(100)-oriented ZrLiSiAs surface in P4/nmm, 3.6 Å thin film by DFT (LDA) -> workfunction 4.59 eV
(010)-oriented CoPtGeSi surface in Pmc21, 6.0 Å thin film by optB88-vdW -> workfunction 4.57 eV
(110)-oriented RuIr surface in P4/mmm, 7.6 Å thin film by DFT (PBEsol) -> workfunction 5.36 eV
(010)-oriented ordered W0.5Mo0.5Si2 surface in P21/m, 4.6 Å thin film by DFT (PBE) -> workfunction 4.41 eV
NaFeAs in P4/nmm, (100) surface, 5.8 Å film by DFT (r2SCAN) (remark: doubtful) -> workfunction 3.11 eV [measured: NaFeAs (P4/nmm): work function 2.45 eV (on the (001) face, by laser photoemission, on a cleaved crystal)]
(010)-oriented HfMoP2 surface in Imm2, 6.8 Å thin film by DFT (PBE) -> workfunction 4.59 eV
Pt2Ni3, (100) slab, ~8 Å thick ({211} of the parent cubic lattice) by DFT (PBE) -> workfunction 5.24 eV
(100)-oriented D023 HfAl3 surface, 3.9 Å thin film by DFT (LDA) -> workfunction 4.22 eV
(001)-oriented MnP-type PdSi surface, 6.1 Å thin film by DFT (PBEsol) -> workfunction 4.58 eV
(100)-oriented Co2HfSi2 surface in I4/mmm, 7.4 Å thin film by DFT (r2SCAN) -> workfunction 4.63 eV
(100)-oriented C54-TiSi2 surface, 6.0 Å thin film by DFT (LDA) -> workfunction 4.23 eV [measured: TiSi2 (Fddd): work function 4 eV]
WCSe in Pmn21, 2D slab, 2-layer stack by PBE+D3(BJ) -> workfunction 4.26 eV